DFT results

triclinic Na$_3$SbO (space group P$\bar{1}$, #2), (0 1 0) slab by r²SCAN (remark: perhaps lowered by a distortion) → E$_{surf}$ 0.36 J m⁻²
Dy2O3 (space group Ia-3) by DD-r2SCANH (remark: 4f levels left out) → DD-r2SCANH minimum direct gap minus fundamental gap 0.03 eV
triclinic Mn$_3$H$_{13}$P$_7$O$_{17}$ (space group P1, #1), (0 0 1) slab by r2SCAN+U+rVV10 → E$_{surf}$ 0.04 J m⁻²
orthorhombic Hf$_2$SnO$_5$ (space group Pca2$_1$, #29) by r²SCAN → theoretical E$_g$ 2.68 eV
orthorhombic Sc$_2$GaTe (space group Cmcm, #63), (0 1 0) slab by RPBE → ΔE$_{ads}$ of undissociated H$_2$O at the RPBE level -0.18 eV
cubic Zn$_4$B$_6$O$_{13}$ (space group I$\bar{4}$3m, #217) by r²SCAN → volume per atom 9.1 Å³/atom; vs measured: volume = 9.08 Å³/atom (200 K, diffraction)
tetragonal CsSc$_4$GeO$_2$Te$_2$ (space group P4/mmm, #123), (0 0 1) slab by r²SCAN → E$_{surf}$ 0.26 J m⁻²
cubic ScPt$_2$Cd (space group Fm$\bar{3}$m, #225) by r²SCAN → mass density 13.13 g/cm³, cohesive energy (E$_{coh}$) 5.02 eV atom⁻¹, total DOS at the Fermi energy 0.443 per eV per atom
tetragonal Eu$_3$GaO (space group I4/mcm, #140), (2 1 1) slab by r²SCAN → E$_{surf}$ 0.79 J m⁻²
tetragonal BaSr$_2$TiO$_5$ (space group I4/mcm, #140), spin polarisation off by r²SCAN → volume per atom 15.9 Å³/atom
trigonal (N$_2$O)(PF$_5$)$_7$ (space group P3m1, #156) by r2SCAN+rVV10 → volume per atom 13.2 Å³/atom
triclinic Y$_{12}$Nb$_3$MoO$_{27}$N (space group P1, #1), (0 1 1) slab by r²SCAN → E$_{surf}$ 0.91 J m⁻²